DFT results

Compound; Space group; Case; Functional; Result; experiment
CuNbO3; R-3c; -; DFT (PBE); "length of lattice vector a 5.210 Å; c-axis lattice parameter 14.40 Å; density 6.017 g/cm³; average distance from each atom to its closest neighbor 1.997 Å; shortest O–X distance (X in the first shell) 1.992 Å; largest O–ligand distance in the first coordination shell 2.019 Å"; -
ScTaBi2Cl2; #10; at 4 gigapascals; PBE+D3(BJ); "length of lattice vector a 6.181 Å; lattice parameter b 3.157 Å; c-axis lattice parameter 6.805 Å; density 8.951 g/cm³; average distance from each atom to its closest neighbor 2.634 Å; average Bi-site bond length (6 nearest neighbors) 3.114 Å"; -
orthorhombic zinc monoarsenide; -; -1.2% [010] uniaxial strain; DFT (PBE); "length of lattice vector a 5.761 Å; lattice parameter b 7.236 Å; c-axis lattice parameter 7.655 Å; density 5.840 g/cm³; average distance from each atom to its closest neighbor 2.472 Å; shortest As–X distance (X in the first shell) 2.461 Å"; ZnAs (Pbca): a = 5.679, b = 7.277, c = 7.559 Å (powder, X-ray diffraction, on the paper's own axes)
HfZrTaN3; #156; at 10 gigapascals; DFT (PBE); "length of lattice vector a 3.165 Å; c-axis lattice parameter 15.43 Å; density 12.23 g/cm³; average distance from each atom to its closest neighbor 2.218 Å; shortest Hf–X distance (X in the first shell) 2.216 Å; largest Hf–ligand distance in the first coordination shell 2.250 Å"; -